Compound & Space group & Case & Functional & V/N [Å3/atom] & experimental value \\
\hline
VSbO5 & C2/c, no. 15 & - & r2SCAN+U & 13.8 & - \\
CdCN2 & I-42d, no. 122 & - & r2SCAN+rVV10 & 16.1 & CdCN2 (R-3m): volume = 13.10 Å³/atom (diffraction) \\
Pd6Mg5Y & P2/m, no. 10 & - & DFT-r2SCAN & 16.8 & - \\
Sn8TiHg7Ag16Se32 & Cm, no. 8 & - & r2SCAN+rVV10 & 27.3 & - \\
Dy2NiSb4 & P-4m2 & - & r2SCAN+rVV10 & 24.4 & - \\
Ga4SbP3 & I-42m, no. 121 & - & r2SCAN+rVV10 & 21.9 & - \\
NiLaGe2 & Cmcm, no. 63 & - & r2SCAN+rVV10 & 19.1 & - \\
Ti3Zr2Pb5O15 & Pmm2, no. 25 & - & DFT-HSE06 & 13.8 & - \\
Ti3Ge2 & P4/mbm, no. 127 & NM calculation & DFT-r2SCAN & 16.0 & - \\
AuCsI2Cl & I4/mmm, no. 139 & - & r2SCAN+rVV10 & 36.9 & - \\
Be2GeSiAs4 & I-4, no. 82 & - & DFT-r2SCAN & 19.4 & - \\
Ga16Pd7Zr6 & Fm-3m, no. 225 & - & DFT-r2SCAN & 16.5 & - \\